First-principles data

We ran CHGNet 0.3.0 (machine-learned potential) on wurtzite CdSe and found that its volume is 30 Å³ per atom. Experimentally, CdSe (P63mc) has a volume of 28.05 Å³/atom (diffraction).
When Se3 Zr1 (space group P2_1/m, monoclinic) is calculated with PBE+D3(BJ), the volume is 23 Å³ per atom. As measured, it has a volume of 23.89 Å³/atom (diffraction).
We ran PET-OMat-S (machine-learned potential) on YInN2 (space group R-3m) (on the lattice of ScInN2) and found that its bulk modulus is 253 GPa.
When Al1 O6 Sn2 Ta1 (space group P4/mmm, tetragonal) is calculated with PBEsol, the volume is 12 Å³ per atom.
When beta-Li3PO4 (space group Pmn21) (+1.5% biaxial strain in the (100) plane) is calculated with PBE, the static dielectric constant is 6.
We ran HSE06 on Al1 As3 Ga2 (space group P-4m2, tetragonal) (P-4m2 site ordering, fraction of unlike pairs = 44%) and found that its calculated band gap is 1.7 eV.
We ran PET-OMat-S+D3(BJ) (machine-learned potential) on 4H-ZnS (-0.8% biaxial strain parallel to (10-10)) and found that its energy relative to the unstrained cell is 1.086 meV/atom and its mean in-plane stress, positive in tension is -1.106 GPa.
When Nb1 O4 Ta1 (space group Pmmm, orthorhombic) is calculated with LAK (remark: doubtful: it includes the strain energy of another functional's geometry), the formation energy is -2.8 eV per atom.
When Ag1 Pt1 (space group P-6m2, hexagonal) is calculated with r²SCAN+rVV10, the density of states within about 0.2 eV of the Fermi level is 0.362 states/eV per atom, the mean Fermi velocity is 9.185 10⁵ m/s, the Drude plasma energy (mean over directions) is 7.345 eV, the Drude plasma energy (in the basal plane) is 8.021 eV, the Drude plasma energy (along c) is 5.759 eV and the resistivity times mean free path, ρλ (mean over directions) is 8.481 10⁻¹⁶ Ω m².
We ran MACE-MPA-0+D3(BJ) (machine-learned potential) on rhombohedral Sb2Se3 (space group R-3m) (remark: without LO-TO splitting) and found that its highest zone-center phonon frequency is 207 cm⁻¹. Experiment gives Sb2Se3 (Pnma) a highest zone-centre phonon of 213 cm⁻¹ (at 300 K, by Raman spectroscopy, on a single crystal).
We ran PET-OMAD-S (machine-learned potential) on Ruddlesden–Popper Sr3V2O7 (space group I4/mmm) and found that its volume is 12 Å³ per atom.
We ran PBEsol on Fe2CoNi (space group P4/mmm) and found that its volume is 11 Å³ per atom.
We ran PET-OMAD-S (machine-learned potential) on Nb1 P2 Ta1 (space group P-6, hexagonal) and found that its elastic constant C44 is 82.77 GPa.
We ran r2SCAN on Si3 Sn2 (space group C2/m, monoclinic) (strained +3.6% in shear between [001] and [010]) and found that its energy relative to the unstrained cell is 5.609 meV/atom and its shear stress is 1.970 GPa.
When Hf1 Zr1 (space group P-6m2, hexagonal) (-1% biaxial strain parallel to (0001)) is calculated with PBEsol (remark: without LO-TO splitting), the highest zone-center phonon frequency is 137 cm⁻¹.
We ran r2SCAN on Ag6 Cr7 O14 (space group R-3, rhombohedral) and found that its net magnetic moment is 0.7 μB per atom.